Th2Ru6C5 (P4/mbm): theory against experiment

### Volume
| source | value | notes |
|---|---|---|
| r²SCAN | 13.32 Å³/atom | calculated |
| expt. | 13.37 Å³/atom | diffraction |